According to HSE06, tetragonal PdPtSe<sub>2</sub> (P4<sub>2</sub>/m, no. 84) has a calculated band gap of 0.6 eV. According to DD-r²SCANH with spin-orbit coupling, Cd2GaF7 (Pnma) has a calculated band gap of 8.8 eV. According to HSE06, monoclinic gadolinium oxide (C2/m, no. 12) has a calculated band gap of 5.3 eV. In the lab, Gd2O3 (Ia-3) shows a band gap of 5.6 eV. According to HSE06, monoclinic Ag<sub>3</sub>AuIn<sub>2</sub>Ga<sub>2</sub>Te<sub>8</sub> (P2, no. 3) has a calculated band gap of 0.9 eV. According to an optimally tuned hybrid with spin-orbit coupling, rutile HfO2 (P42/mnm) has a calculated band gap of 6.5 eV. Measurements on HfO2 (monoclinic, P21/c) find a band gap of 6.0 eV (approximate). At the r2SCAN level, hexagonal Cu<sub>7</sub>Ge<sub>2</sub> (P-62m, no. 189) shows a calculated band gap of 0.0 eV. At the r²SCAN+U level, Magnéli phase tetravanadium heptoxide shows a calculated band gap of 0.3 eV. Experimentally, it has a band gap of 0.15 eV. According to HSE06, AlGe2Si2As (Pmn21) has a calculated band gap of 1.2 eV. According to PBEsol, rhombohedral Zr<sub>3</sub>B<sub>2</sub>C<sub>2</sub> (R-3m, no. 166) has a calculated band gap of 0.0 eV. At the r²SCAN+rVV10 level, orthorhombic Y<sub>2</sub>SnSiTe<sub>6</sub> (Cmc2<sub>1</sub>, no. 36) shows a calculated band gap of 0.9 eV. According to HSE06, monoclinic NaAgAs<sub>2</sub>Se<sub>4</sub> (Pc, no. 7) has a calculated band gap of 1.1 eV. According to PBEsol, tetragonal La<sub>2</sub>NiSe<sub>2</sub>S<sub>2</sub> (I4/mmm, no. 139) has a calculated band gap of 0.0 eV. At the HSE06 level, zinc-blende manganese selenide (F-43m, no. 216) shows a calculated band gap of 3.2 eV. As measured, MnSe (F-43m) has a band gap of 3.4 eV (film). At the DD-r²SCANH with spin-orbit coupling level, monoclinic CdGaF<sub>5</sub> (C2/c, no. 15) shows a calculated band gap of 9.7 eV. According to HSE06, Hf2O(SO4)3 (R-3c) has a calculated band gap of 6.9 eV. At the r²SCAN+rVV10 level, tetragonal rubidium niobate (P4mm, no. 99) shows a calculated band gap of 1.9 eV. According to HSEsol, tetragonal NaVN<sub>2</sub> (I-42d, no. 122) has a calculated band gap of 2.5 eV. According to HSE06, cubic antiperovskite Mg<sub>3</sub>PN has a calculated band gap of 2.5 eV. At the HSE06 level, demicheleite-(I) (BiSI) (Pnma) shows a calculated band gap of 2.6 eV. In the lab, BiSI (Pnma) shows an optical gap of 1.56 eV (light polarised E parallel to c). According to r2SCAN, CsMgAl2F9 (C2/c) has a calculated band gap of 8.3 eV. According to HSE06, monoclinic CrRh<sub>3</sub>O<sub>6</sub> (Pc, no. 7) has a calculated band gap of 2.7 eV. According to DD-r²SCANH, AlSi2ON3 (P21/m) has a calculated band gap of 6.5 eV. When AlSi2ON3 (beta-sialon, P63/m) is measured, the band gap is 6.2 eV (ceramic). At the HSEsol level, hexagonal lanthanum phosphide (P6<sub>3</sub>/mmc, no. 194) shows a calculated band gap of 0.1 eV. At the DD-RSH-CAM with spin-orbit coupling level, MgAl2GeN4 (I-42m) shows a calculated band gap of 5.5 eV.